Calculated properties

With PBEsol, we obtain for Lu4SnTe4 in C2/m a volume per atom of 29.6 A^3/atom.
Calculations on Ba2Lu2S5 in Ima2 with SevenNet-0 (machine-learned potential) yield a volume per atom of 29.9 A^3/atom.
With r²SCAN, we obtain for monoclinic Au₄Cu₅Ti in C2/m a volume per atom of 14.4 A^3/atom.
In the lab, unstrained CdSiO3 (P21/c) shows a volume of 12.62 Å³/atom (293 K, diffraction). Calculations on monoclinic CdSiO₃ (+1% [010] uniaxial strain) with r²SCAN yield a volume per atom of 12.8 A^3/atom.
Calculations on trigonal Nb₂SSeTe₂ in P3m1 (P3m1 site ordering, fraction of unlike pairs = 20%) with r²SCAN+rVV10 yield a volume per atom of 24.2 A^3/atom.
As measured, LaAgTiO4 (P4/nmm) at ambient pressure has a volume of 13.31 Å³/atom (diffraction). Calculations on LaAgTiO4 in P4/nmm (at 9 GPa) with r²SCAN yield a volume per atom of 12.6 A^3/atom.
With r²SCAN+D3(BJ)-ATM, we obtain for orthorhombic GeH₃Cl in Cmc2₁ (at 4 GPa) a volume per atom of 12.7 A^3/atom.
With r²SCAN, we obtain for tetragonal BaRbCl₃ in P4/mbm a volume per atom of 38.8 A^3/atom.
With r²SCAN, we obtain for orthorhombic MgLi₂I₄ in Imma a volume per atom of 30.5 A^3/atom.
With PET-OMat-S+D3(BJ) (machine-learned potential), we obtain for monoclinic C₁₂H₈AuN₅O₃ in C2 ((001) plane strained biaxially by +1.5%) a volume per atom of 11.4 A^3/atom.
With PBEsol, we obtain for trigonal Al₂FeV₃C₂ in P3m1 ((0001) plane strained biaxially by -2%) a volume per atom of 11.2 A^3/atom.
Calculations on rhombohedral CuSiSbS in R3m with PBEsol yield a volume per atom of 21.4 A^3/atom.
In experiments on unstrained NbB (Cmcm), the volume is 11.39 Å³/atom (diffraction). Calculations on CrB-type NbB ((010) plane strained biaxially by +3%) with PET-MAD-S 1.6 (machine-learned potential) yield a volume per atom of 12.0 A^3/atom.
Calculations on MnFe2PdNi2 in P4mm with HSE06 (remark: doubtful: it relaxed to a cell whose proportions differ from the given one's by over 8%) yield a volume per atom of 13.3 A^3/atom.
Calculations on InAl4As4Sb in R3m with PBEsol yield a volume per atom of 25.2 A^3/atom.
Calculations on Mo3WTe8 in Imm2 with LDA yield a volume per atom of 24.5 A^3/atom.
Calculations on Al4P3As in R3m with PET-OMat-S+D3(BJ) (machine-learned potential) yield a volume per atom of 20.9 A^3/atom.
Calculations on orthorhombic NiNb₂ in Fmmm with HISS yield a volume per atom of 15.2 A^3/atom.
Measurements on Lu2CaO4 (Pnma) find a volume of 13.29 Å³/atom (diffraction). With SevenNet-0 (machine-learned potential), we obtain for cubic Lu₂CaO₄ in Fd3̄m a volume per atom of 15.1 A^3/atom.
With r²SCAN+rVV10, we obtain for rhombohedral Mo₃NbSc₂ in R3̄m a volume per atom of 18.5 A^3/atom.
With PBEsol, we obtain for tetragonal SnGeO₄ in I4̄ a volume per atom of 18.7 A^3/atom.
Calculations on C10H10Fe in P21/c (at 2 GPa) with rVV10 yield a volume per atom of 8.0 A^3/atom.
With r²SCAN, we obtain for rhombohedral ZnCdSeTe in R3m a volume per atom of 28.7 A^3/atom.
In the lab, C16H22Br6F2N2Sn (P-1) shows a volume of 12.91 Å³/atom (296 K, diffraction). Calculations on triclinic C₁₆H₂₂Br₆F₂N₂Sn in P1̄ with r²SCAN+rVV10 yield a volume per atom of 12.2 A^3/atom.
Calculations on trigonal ScBaP₂O₈ in P3̄m1 with MACE-MPA-0 (machine-learned potential) yield a volume per atom of 15.7 A^3/atom.
With r²SCAN, we obtain for hexagonal Zr₃Hf₃GeSi₂ in P6̄2m ((112̄0) plane strained biaxially by +1%) a volume per atom of 19.8 A^3/atom.
Calculations on tetragonal Cu₅PO₄Te in P4/nmm with PBEsol yield a volume per atom of 12.8 A^3/atom.
With PBEsol, we obtain for tetragonal AgGdMg₂ in I4/mmm a volume per atom of 21.4 A^3/atom.
With r²SCAN, we obtain for orthorhombic Pd₂RbCs₃H₄ in Amm2 a volume per atom of 26.2 A^3/atom.
With vdW-DF-cx, we obtain for cubic AlAgNiTi in F4̄3m a volume per atom of 14.4 A^3/atom.
Calculations on BaAl2NbO6 in I-42m with r²SCAN yield a volume per atom of 10.6 A^3/atom.
Calculations on cubic LaN₂ in Fm3̄m with rSCAN yield a volume per atom of 16.5 A^3/atom.